We ran PET-OMat-S (machine-learned potential) on Ti$_3$Ag$_2$ in I4/mmm, #139 and found that its atomic volume is 17.2 Å^3/atom.
We ran CHGNet 0.3.0 (machine-learned potential) on SrCoPdO$_6$ in P-31m, #162 and found that its atomic volume is 13.4 Å^3/atom.
We ran PBEsol on NaZn$_2$AlSe$_4$ in P1, #1 and found that its atomic volume is 24.2 Å^3/atom.
When Cd$_3$Zn$_5$Te$_8$ in R3m, #160 (P = 1.5 GPa) is calculated with bond-order (force field), the atomic volume is 28.8 Å^3/atom.
When MgZnO$_2$ in C2/m, #12 (P = 8 GPa) is calculated with PBEsol, the atomic volume is 9.2 Å^3/atom.
We ran PBEsol on MgCd$_3$Te$_4$ in R3m, #160 and found that its atomic volume is 34.0 Å^3/atom.
When BaCaPb in Pnma, #62 (P = 1 GPa) is calculated with r²SCAN, the atomic volume is 37.6 Å^3/atom.
We ran SCAN+rVV10 on LaSn$_2$TaO$_6$ in Fm-3m, #225 and found that its atomic volume is 15.7 Å^3/atom.
When InAl$_4$PSb$_4$ in I-4, #82 (P = 1 GPa) is calculated with r2SCAN+rVV10, the atomic volume is 27.7 Å^3/atom.
When ZrCuSn in Pnma, #62 is calculated with PBEsol, the atomic volume is 18.2 Å^3/atom.
When unstrained TaCo2 (Fd-3m) is measured, the volume is 12.59 Å³/atom (diffraction). We ran EAM (force field) on C14 TaCo2 in P63/mmc (-0.5% biaxial strain in the (0001) plane) and found that its atomic volume is 12.9 Å^3/atom.
When NiAlGe in F-43m, #216 is calculated with WC, the atomic volume is 14.7 Å^3/atom.
When VSn$_4$ in I-42m, #121 (uniaxial strain ∥ [100]: +1%) is calculated with PBEsol, the atomic volume is 23.7 Å^3/atom.
When TiP in Fm-3m is calculated with TPSS, the atomic volume is 15.4 Å^3/atom.
When Zr$_3$VO in Cmcm, #63 (FM) is calculated with r²SCAN, the atomic volume is 17.3 Å^3/atom.
When SrRu2Sn2 in I4/mmm is calculated with MACE-MPA-0 (machine-learned potential), the atomic volume is 23.1 Å^3/atom.